TiSiO₄ [Cmmm]
functional: AM05
calculated band gap Eg: 1.1 eV

SiSe₂ [Ibam], ε_[001] = -2.4%, uniaxial
functional: PET-OMAD-S+D3(BJ) (machine-learned potential)
cell volume per atom: 24 Å³/atom
measured: unstrained SiSe2 (Ibam): volume = 28.25 Å³/atom (diffraction)

BiSnSbS₄, two-dimensional crystal
functional: PBEsol
remark: doubtful
ionisation energy: 5.8 eV

NiAg2 [I4/mmm]
functional: LDA
cell volume per atom: 14 Å³/atom

InBGaAl₂N₅ [R3m]
functional: PBEsol
ΔHf: -0.6 eV atom⁻¹

SnSiO4 [P2], -2% uniaxial strain along [010]
functional: PBEsol+D3
conduction-band effective mass: 0.46 mₑ

YSc₃Ni₄Sb₄ [P-43m], P = 12 GPa
functional: PBEsol
conduction-band effective mass: 0.74 mₑ

ordered Ga₀.₇₅Al₀.₂₅P₀.₇₅As₀.₂₅ [Cm], ε_[010] = -1.5%, uniaxial
functional: PBEsol
longest center-to-vertex distance in the Ga coordination polyhedron: 2.441 angstrom
average strain perpendicular to the loading direction: 0.349 %

trigonal BaSi₂, -4.5% (0001) biaxial strain, out-of-plane dimension fixed
functional: PET-MAD-S 1.6 (machine-learned potential)
strain energy Es: 47.80 meV/atom
average in-plane normal stress (+ tensile, − compressive): -7.711 GPa

Sn₃S₅Se [P3m1]
functional: LDA (VWN)
reciprocal of the direction-averaged inverse hole effective mass: 0.540 mₑ

Fe₂C [Pnnm], (100) in-plane biaxial strain of +3%
functional: r²SCAN
calculated band gap Eg: 0.0 eV

Gd₂Ni₃Ga₂ [Pmma]
functional: PBE+U
calculated k-mesh bandgap (can be wider than the actual bandgap, values under 0.1 eV given as 0): 0.00 eV